SevenNet-0+D3(BJ) (machine-learned potential) predicts that Sc$_2$InGaO$_6$ [#8] (+1.2% isotropic strain within the (001) plane) has a volume of 12.1 Å³ per atom.

SevenNet-l3i5 (machine-learned potential) predicts that ordered Ge$_{0.5}$Si$_{0.5}$O$_2$ [#5] has a volume of 16.3 Å³ per atom.

optB88-vdW predicts that TaMo$_3$S$_5$Se$_3$ [#6] (uniaxial strain ε = -0.75% along [001]) has a volume of 19.9 Å³ per atom.

GFN1-xTB (tight binding) gives ordered Sn$_{0.375}$Si$_{0.125}$Ge$_{0.5}$ [#156] (-2.4% isotropic strain within the (11-20) plane) a volume of 26.5 Å³ per atom.

DFT-r2SCAN gives InGaNSb [Pmc21] (+2% uniaxial strain along [001]) a volume of 21.4 Å³ per atom.

LAK predicts that Ca$_2$HfZrO$_6$ [#225] has a volume of 13.9 Å³ per atom.

PET-OMAD-S (machine-learned potential) gives scheelite strontium tungstate [#88] (pressurized to 4 GPa) a volume of 13.7 Å³ per atom.

MACE-MPA-0 (machine-learned potential) gives Y$_6$WO$_{12}$ [#148] a volume of 14.0 Å³ per atom. Measurements on Y6WO12 (R-3) find a volume of 13.45 Å³/atom (diffraction).